DFT results

N_O (next to 2 Ta) in K2TaSbO6 (space group P4/mmm, tetragonal) (doped with 16.7% nitrogen) was studied in PBEsol, where its theoretical E_LUMO − E_HOMO equals 0.000 eV. Within PBEsol, Ga7AlP6Sb2 (space group Pm, monoclinic) is found to have a unit-cell edge length a of 9.457 Å, a length of lattice vector b of 3.951 Å and a length of lattice vector c of 9.458 Å. Within SevenNet-0 (machine-learned potential), AuCuSn2 (space group P-3m1, trigonal) is found to have a bulk modulus B of 75 GPa. Within MACE-MPA-0 (machine-learned potential), the CaIn2 (11-20) surface (space group P6_3/mmc, hexagonal) (7.3 Å thick film) is found to have a surface energy γ of 0.7 J m⁻². Cs2SnI4Cl2 (space group I4/mmm, tetragonal) was studied in PBE (remark: doubtful), where its m_h* (harmonic average over directions) equals 0.876 m_0. Within revPBE, the CrZn2Te3 (010) surface (space group Imm2, orthorhombic) (19.8 Å thick film) is found to have an electronic DOS in a window of about ±0.2 eV centered on the Fermi energy of 0.446 states/eV per atom, a near-E_F spin polarization of 100 % and a maximum spin magnetic moment on a single atom of 3.395 Bohr magnetons. In the lab, Cs2HfCl6 (Fm-3m) shows a = 10.421 Å (300 K, powder X-ray diffraction). Within PBEsol, Cs2HfCl6 (space group Fm-3m, cubic) is found to have a unit-cell edge length a of 10.30 Å. Within rev-vdW-DF2, neutral Se_i in ZrTaSnSe6 (space group P3m1, trigonal) (36-atom host supercell) is found to have an electronic DOS in a window of about ±0.4 eV centered on the Fermi energy of 0.306 states/eV per atom. Within PBEsol+D3(BJ), the ordered Zn0.5Hg0.5Te (11-20) surface (space group R3m, rhombohedral) (9.0 Å thick film) is found to have an ionization energy of 5.1 eV. As measured, bulk AlP (F-43m) has a smallest direct gap of 3.6 eV (298 K, at zone centre). the wurtzite AlP (11-20) surface (space group P6_3mc, hexagonal) (9.7 Å thick film) was studied in HSE06@PBE, where its theoretical E_g (direct) equals 2.674 eV. Within PBE, the Y2O3 (0001) surface (space group R-3c, rhombohedral) (5.1 Å thick film) is found to have a mean NN distance of 2.112 Å, a film thickness measured between the outermost atomic centers of 3.742 Å and a smallest interatomic separation of 2.071 Å. Within PBE, neutral Hf_i in monoclinic HfO2 (space group P2_1/c, monoclinic) (in the hafnium-rich limit, using a cell of 24 atoms) (remark: doubtful) is found to have a formation energy of 5.7 eV.